First-principles data

## strontium indate in R-3m, no. 166, on the lattice of SrBi2O4
r2SCAN+D3(BJ) results
VRH Poisson's ratio: 0.171

## praseodymium(III) oxide in P-3m1, no. 164, -3.6% biaxial strain in the (11-20) plane, other dimensions held
GGA-PBEsol results
density of electronic states g(E) within roughly 0.2 eV on either side of the Fermi level: 2.186 states/eV per atom
spin polarization ratio near the Fermi energy: 100 %
maximum spin magnetic moment on a single atom: 1.840 μB
E(ε) − E(0): 36.53 meV per atom
avg. in-plane stress (+ = tension): -11.80 GPa

## Fe5Si in P-3m1, no. 164
DFT-LDA results
density of electronic states g(E) within roughly 0.2 eV on either side of the Fermi level: 0.842 states/eV per atom
spin polarization ratio near the Fermi energy: -19.12 %
maximum spin magnetic moment on a single atom: 2.324 μB

## AlGa5N5As in P3m1, at 12 GPa
MS-PBEl results
computed energy band gap: 0.00 eV

## C6H4S4 in P21/c
r2SCAN+rVV10 results
computed energy band gap: 1.43 eV

## C2N2O6S2 in C2/c, no. 15, at 3 GPa
HSE06+D3(BJ) results
V/N: 11.3 Å³/atom

## Nb2AuAl in I4/mmm
DFT-LDA results
density of electronic states g(E) within roughly 0.2 eV on either side of the Fermi level: 0.730 states/eV per atom
average v_F: 4.075 10⁵ m/s

## TaMo3Se6Te2 in Cm
HISS results
density of electronic states g(E) within roughly 0.4 eV on either side of the Fermi level: 0.277 states/eV per atom

## In2Ag3 in Fddd, no. 70
GGA-PBEsol results
density of electronic states g(E) within roughly 0.2 eV on either side of the Fermi level: 0.313 states/eV per atom

## C12H12Br2Cl2CuN2 in P-1, no. 2, +3% biaxial strain in the (001) plane
HSE06+D3 results
a-axis lattice constant: 6.373 Å
lattice parameter b: 7.598 Å
cell parameter along the c axis: 9.468 Å
ρ: 2.014 g/cm3
average nearest-neighbor distance: 1.293 Å
shortest H–X distance (X in the first shell): 1.084 Å
experiment: C12H12Br2Cl2CuN2 (P-1): a = 6.095, b = 7.472, c = 9.565 Å (single crystal, 111 K, single-crystal X-ray diffraction, on the paper's own axes)

## InZnVF6 in P312, spins ferromagnetic
TM results
magnetic moment: 0.22 Bohr magnetons per atom

## C7Cl9N in Fdd2, no. 43
r2SCAN+D3(BJ) results
computed energy band gap: 3.76 eV

## CaBaSb in P4/nmm, no. 129
HSE06 hybrid DFT results
lowest optical phonon frequency at Γ (imaginary shown as negative): 26.64 1/cm

## rock-salt SrO in Fm-3m, +2% biaxial strain in the (110) plane
PET-OMAD-S (machine-learned potential) results
V/N: 17.3 Å³/atom
experiment: unstrained SrO (Fm-3m): volume 17.18 Å³/atom (diffraction)

## ZnSc2Sb4 in P-4m2, no. 115, -0.8% biaxial strain in the (001) plane
r2SCAN meta-GGA results
a-axis lattice constant: 4.143 Å
cell parameter along the c axis: 9.875 Å
ρ: 6.293 g/cm3
average nearest-neighbor distance: 2.848 Å
shortest Sb–X distance (X in the first shell): 2.643 Å
maximum first-shell Sb–neighbour separation r_max: 3.141 Å

## La2TaNbO8 in P2
mBJ results
computed energy band gap: 4.30 eV

## tetragonal perovskite barium titanate
GGA-PBEsol results
total energy with respect to the Amm2 structure: 0.81 meV per atom

## TiHgCu2Se2Te2 in C2, no. 5
MACE-MPA-0 (machine-learned potential) results
lowest optical phonon frequency at Γ (imaginary shown as negative): 30.42 1/cm

## Ca4GeTe2S3 in C2, -2.4% uniaxial strain along [100], other dimensions held
GGA-PBEsol results
E(ε) − E(0): 4.921 meV per atom
σ (uniaxial, tension positive): -2.644 GPa

## PdCoGeSi3 in R3m, no. 160, on the lattice of CoNiGeSi3
GGA-PBEsol results
single-crystal elastic constant C33: 316.6 GPa
single-crystal elastic constant C44: 44.27 GPa
VRH Poisson's ratio: 0.405
polycrystalline longitudinal elastic wave velocity v_l: 6.675 km s⁻¹
polycrystalline transverse sound velocity: 2.664 km s⁻¹
Θ_D (elastic): 380.2 K

## PtWS3Se in P3m1, no. 156
rVV10 results
V/N: 20.0 Å³/atom

## MoAu4 in C2/m
PBEsol+DMFT results
largest local d moment surviving at long times in the paramagnet: 1.539 μB
max. instantaneous d moment: 2.364 μB

## Zn4SSe3 in Pmc21, no. 26
Stillinger-Weber (force field) results
energy relative to the Pmn21 ordering: 0.812 meV per atom

## CdZnZr4C2 in P-6m2, no. 187
PET-MAD-S 1.6 (machine-learned potential) results
bulk modulus: 106 GPa

## TiHfBr6 in P-31m, no. 162
r2SCAN+D3(BJ) results
remark: doubtful: the cell's symmetry or starting geometry may have kept it from a lower structure
density of electronic states g(E) within roughly 0.2 eV on either side of the Fermi level: 0.632 states/eV per atom
spin polarization ratio near the Fermi energy: 84.17 %

## Ge2Si3 in Imma, +1% biaxial strain in the (010) plane
MACE-MPA-0 (machine-learned potential) results
V/N: 21.7 Å³/atom

## ScAl2BN4 in P2/m, on the lattice of GaAl2BN4
SCAN results
computed minimum vertical band gap: 2.146 eV

## Ga2CuNi3Hf2 in P3m1, no. 156, +0.75% uniaxial strain along [0001]
PET-OMat-S (machine-learned potential) results
E(ε) − E(0): 0.444 meV per atom
σ (uniaxial, tension positive): 1.291 GPa

## InLuSr2Te4 in P2/m, no. 10, at 2 GPa
r2SCAN meta-GGA results
V/N: 33.3 Å³/atom

## cubic spinel zinc gallate, +1% biaxial strain in the (001) plane
r2SCAN meta-GGA results
E(ε) − E(0): 1.503 meV per atom
avg. in-plane stress (+ = tension): 2.394 GPa

## Pb2Cd2SSe3 in P3m1, no. 156
r2SCAN0 results
computed energy band gap: 2.47 eV

## Sr2SnRuO6 in C2/m
HSE06 hybrid DFT results
maximum spin magnetic moment on a single atom: 1.571 μB